Computed values

crystal & symmetry & system & theory & result & experimental value \\
\hline
Sn2STe & Cm & -2% uniaxial strain along [100] & PET-MAD-S 1.6 (machine-learned potential) & energy relative to the unstrained cell 0.836 meV/atom; uniaxial stress, positive in tension -0.471 GPa & - \\
HfO2 & Pca21 & - & PET-OMat-S (machine-learned potential) & volume 11.2 Å³/atom & HfO2 (P21/c): volume = 11.53 Å³/atom (diffraction) \\
cubic perovskite cesium lead trichloride & - & - & DFT-PBE & Poisson's ratio (Hill average) 0.314; longitudinal speed of sound in a polycrystal 2.963 km/s; transverse speed of sound in a polycrystal 1.544 km/s; elastic Debye temperature 153.2 K & Poisson's ratio = 0.373 (cubic perovskite, 323 K, Hill average of single-crystal constants, pulse ultrasonic elastic constants), longitudinal speed of sound = 2.594 km/s (cubic perovskite, single crystal, 323 K, isotropic Hill average from single-crystal elastic constants, ultrasonic pulse), transverse speed of sound = 1.166 km/s (cubic perovskite, 323 K, isotropic Hill average from single-crystal constants, pulse ultrasonic elastic constants), Debye temperature = 119 K (cubic perovskite, 323 K, from elastic constants, from Hill average velocities, pulse ultrasonic elastic constants) \\
Hf2TiMoN4 & P4mm, #99 & P = 3 GPa & DFT-PBE & density of states within about 0.2 eV of the Fermi level 0.485 states/eV per atom & - \\